Computed values

In₂MgRh₃ in P3̄m1
functional: r²SCAN
unscreened plasma energy of free electrons: 4.35 eV
least unscreened plasma energy over polarisations: 3.42 eV
lowest plasmon: 15.07 eV
plasmonic quality −ε1/ε2 at 633 nm: 0.02
sunlight absorbed by an opaque piece: 44 %
daylight through a 10 nm film: 25 %

SbTe₃ in P4/mmm
functional: r²SCAN+rVV10
unscreened plasma energy of free electrons: 9.88 eV
least unscreened plasma energy over polarisations: 9.71 eV
lowest plasmon: 5.50 eV
plasmonic quality −ε1/ε2 at 633 nm: 6.1
sunlight absorbed by an opaque piece: 6 %
daylight through a 10 nm film: 25 %

AuZn₂ in Cmcm
functional: r²SCAN
unscreened plasma energy of free electrons: 8.28 eV
least unscreened plasma energy over polarisations: 7.66 eV
lowest plasmon: 10.93 eV
plasmonic quality −ε1/ε2 at 633 nm: 1.0
sunlight absorbed by an opaque piece: 22 %
daylight through a 10 nm film: 19 %

niobium nitride (NbN) in P6̄2m
functional: r²SCAN
unscreened plasma energy of free electrons: 3.07 eV
least unscreened plasma energy over polarisations: 2.99 eV
lowest plasmon: 15.31 eV
interband onset: 0.64 eV
sunlight absorbed by an opaque piece: 53 %
daylight through a 10 nm film: 26 %
lab value: NbN (Fm-3m): plasma energy 10.6 eV (film, ellipsometry)

Ga₂IrRu in P4/mmm
functional: r²SCAN
unscreened plasma energy of free electrons: 6.52 eV
least unscreened plasma energy over polarisations: 6.44 eV
lowest plasmon: 19.70 eV
sunlight absorbed by an opaque piece: 44 %
daylight through a 10 nm film: 35 %
width of hyperbolic range: 0.00 eV

Al₃PtRh₂Zr₃ in P6̄2m
functional: r²SCAN
unscreened plasma energy of free electrons: 3.58 eV
least unscreened plasma energy over polarisations: 2.13 eV
lowest plasmon: 16.69 eV
sunlight absorbed by an opaque piece: 43 %
daylight through a 10 nm film: 17 %
width of hyperbolic range: 0.00 eV

PRuSc in Pnma
functional: r²SCAN
unscreened plasma energy of free electrons: 2.30 eV
least unscreened plasma energy over polarisations: 2.04 eV
lowest plasmon: 20.23 eV
sunlight absorbed by an opaque piece: 50 %
daylight through a 10 nm film: 25 %
width of hyperbolic range: 0.00 eV

half-Heusler BiCuMg in F4̄3m
functional: r²SCAN
unscreened plasma energy of free electrons: 3.31 eV
lowest plasmon: 13.58 eV
sunlight absorbed by an opaque piece: 50 %
daylight through a 10 nm film: 21 %
mean interband ε2 from 800 to 2500 nm: 10

CaCu9Zn2 in I41/amd
functional: r²SCAN
unscreened plasma energy of free electrons: 4.85 eV
least unscreened plasma energy over polarisations: 4.46 eV
lowest plasmon: 11.30 eV
plasmonic quality −ε1/ε2 at 633 nm: 2.4
sunlight absorbed by an opaque piece: 20 %
daylight through a 10 nm film: 40 %

B₂Ir₅MgZr₂ in P4/mbm
functional: r²SCAN
unscreened plasma energy of free electrons: 3.39 eV
least unscreened plasma energy over polarisations: 0.92 eV
lowest plasmon: 22.08 eV
sunlight absorbed by an opaque piece: 47 %
daylight through a 10 nm film: 18 %
width of hyperbolic range: 0.43 eV

Co₂PdPt₃ in P4/mmm
functional: r²SCAN
unscreened plasma energy of free electrons: 6.69 eV
least unscreened plasma energy over polarisations: 5.23 eV
plasmonic quality −ε1/ε2 at 633 nm: 0.61
sunlight absorbed by an opaque piece: 27 %
daylight through a 10 nm film: 17 %
width of hyperbolic range: 0.00 eV

Zr2AuO in Cmcm
functional: r²SCAN
unscreened plasma energy of free electrons: 3.54 eV
least unscreened plasma energy over polarisations: 2.65 eV
lowest plasmon: 14.60 eV
plasmonic quality −ε1/ε2 at 633 nm: 0.14
sunlight absorbed by an opaque piece: 42 %
daylight through a 10 nm film: 25 %

La₃STe₂ in P3̄m1
functional: r²SCAN+rVV10
unscreened plasma energy of free electrons: 3.75 eV
least unscreened plasma energy over polarisations: 3.61 eV
lowest plasmon: 10.89 eV
plasmonic quality −ε1/ε2 at 633 nm: 0.05
sunlight absorbed by an opaque piece: 51 %
daylight through a 10 nm film: 73 %

Ba3Bi2ScO9 in P-3m1
functional: r²SCAN
unscreened plasma energy of free electrons: 1.90 eV
least unscreened plasma energy over polarisations: 0.87 eV
lowest plasmon: 0.94 eV
interband onset: 1.42 eV
width of clear window above plasmon: 0.48 eV
sunlight absorbed by an opaque piece: 81 %

La6BiP2Se3 in C2/m
functional: r²SCAN+rVV10
unscreened plasma energy of free electrons: 3.13 eV
least unscreened plasma energy over polarisations: 2.56 eV
lowest plasmon: 1.41 eV
width of clear window above plasmon: 0.00 eV
sunlight absorbed by an opaque piece: 62 %
daylight through a 10 nm film: 60 %

B₂Ca₃Pt₆Si in R3̄m
functional: r²SCAN
unscreened plasma energy of free electrons: 4.22 eV
least unscreened plasma energy over polarisations: 3.73 eV
lowest plasmon: 12.86 eV
plasmonic quality −ε1/ε2 at 633 nm: 0.48
sunlight absorbed by an opaque piece: 40 %
daylight through a 10 nm film: 36 %

CuGeRhRu in F4̄3m
functional: r²SCAN
unscreened plasma energy of free electrons: 5.63 eV
lowest plasmon: 20.26 eV
sunlight absorbed by an opaque piece: 40 %
daylight through a 10 nm film: 28 %
mean interband ε2 from 800 to 2500 nm: 29

Al₃Pd₁₂Zr in P4/mmm
functional: r²SCAN
unscreened plasma energy of free electrons: 3.66 eV
least unscreened plasma energy over polarisations: 2.60 eV
sunlight absorbed by an opaque piece: 40 %
daylight through a 10 nm film: 13 %
width of hyperbolic range: 0.00 eV
mean interband ε2 from 800 to 2500 nm: 32

Ca₃Mg₇Zn₄ in C2/m
functional: r²SCAN
unscreened plasma energy of free electrons: 4.83 eV
least unscreened plasma energy over polarisations: 3.94 eV
lowest plasmon: 10.93 eV
plasmonic quality −ε1/ε2 at 633 nm: 1.7
sunlight absorbed by an opaque piece: 21 %
daylight through a 10 nm film: 36 %

AgNi₄Zn₅ in P4/mmm
functional: r²SCAN
unscreened plasma energy of free electrons: 6.34 eV
least unscreened plasma energy over polarisations: 5.83 eV
lowest plasmon: 12.49 eV
plasmonic quality −ε1/ε2 at 633 nm: 0.73
sunlight absorbed by an opaque piece: 35 %
daylight through a 10 nm film: 38 %

CoIrMn₄Si₂ in P4̄m2
functional: r²SCAN
unscreened plasma energy of free electrons: 2.76 eV
least unscreened plasma energy over polarisations: 1.47 eV
lowest plasmon: 20.90 eV
sunlight absorbed by an opaque piece: 48 %
daylight through a 10 nm film: 20 %
width of hyperbolic range: 0.00 eV

IrLa₃Rh₂ in C2/m
functional: r²SCAN
unscreened plasma energy of free electrons: 3.05 eV
least unscreened plasma energy over polarisations: 2.98 eV
lowest plasmon: 10.50 eV
sunlight absorbed by an opaque piece: 51 %
daylight through a 10 nm film: 25 %
width of hyperbolic range: 0.00 eV

BaTl4 in C2/m
functional: r²SCAN
unscreened plasma energy of free electrons: 3.30 eV
least unscreened plasma energy over polarisations: 2.75 eV
lowest plasmon: 9.47 eV
plasmonic quality −ε1/ε2 at 633 nm: 0.40
sunlight absorbed by an opaque piece: 33 %
daylight through a 10 nm film: 19 %

Al₃LaRh₂ in Cmcm
functional: r²SCAN
unscreened plasma energy of free electrons: 3.79 eV
least unscreened plasma energy over polarisations: 3.60 eV
lowest plasmon: 14.70 eV
plasmonic quality −ε1/ε2 at 633 nm: 0.34
sunlight absorbed by an opaque piece: 42 %
daylight through a 10 nm film: 33 %

Sc2TaIr9 in P4/mmm
functional: r²SCAN
unscreened plasma energy of free electrons: 5.36 eV
least unscreened plasma energy over polarisations: 4.99 eV
lowest plasmon: 13.42 eV
sunlight absorbed by an opaque piece: 37 %
daylight through a 10 nm film: 20 %
width of hyperbolic range: 0.00 eV

Pd6Ga2Al in P42/mnm
functional: r²SCAN
unscreened plasma energy of free electrons: 5.28 eV
least unscreened plasma energy over polarisations: 4.79 eV
plasmonic quality −ε1/ε2 at 633 nm: 0.60
sunlight absorbed by an opaque piece: 32 %
daylight through a 10 nm film: 34 %
width of hyperbolic range: 0.00 eV

Ag₂SnY₂ in P4/mbm
functional: r²SCAN
unscreened plasma energy of free electrons: 3.89 eV
least unscreened plasma energy over polarisations: 2.66 eV
lowest plasmon: 11.84 eV
sunlight absorbed by an opaque piece: 40 %
daylight through a 10 nm film: 24 %
width of hyperbolic range: 0.00 eV

HfZr5Ru4 in P4/mmm
functional: r²SCAN
unscreened plasma energy of free electrons: 3.63 eV
least unscreened plasma energy over polarisations: 2.91 eV
lowest plasmon: 12.74 eV
sunlight absorbed by an opaque piece: 43 %
daylight through a 10 nm film: 19 %
width of hyperbolic range: 0.00 eV

Au₂Ca₂Ga in Immm
functional: r²SCAN
unscreened plasma energy of free electrons: 4.86 eV
least unscreened plasma energy over polarisations: 3.32 eV
lowest plasmon: 11.20 eV
plasmonic quality −ε1/ε2 at 633 nm: 1.9
sunlight absorbed by an opaque piece: 28 %
daylight through a 10 nm film: 44 %

Y4PtZn2Al in R-3m
functional: r²SCAN
unscreened plasma energy of free electrons: 3.58 eV
least unscreened plasma energy over polarisations: 3.51 eV
lowest plasmon: 12.87 eV
sunlight absorbed by an opaque piece: 45 %
daylight through a 10 nm film: 28 %
width of hyperbolic range: 0.00 eV

Tb3InN in Pm-3m
functional: r²SCAN
unscreened plasma energy of free electrons: 3.28 eV
lowest plasmon: 0.73 eV
interband onset: 1.07 eV
width of clear window above plasmon: 0.34 eV
sunlight absorbed by an opaque piece: 51 %
daylight through a 10 nm film: 20 %

In₂Mg₇Rh₂ in Immm
functional: r²SCAN
unscreened plasma energy of free electrons: 4.92 eV
least unscreened plasma energy over polarisations: 4.31 eV
lowest plasmon: 12.63 eV
plasmonic quality −ε1/ε2 at 633 nm: 0.27
sunlight absorbed by an opaque piece: 33 %
daylight through a 10 nm film: 23 %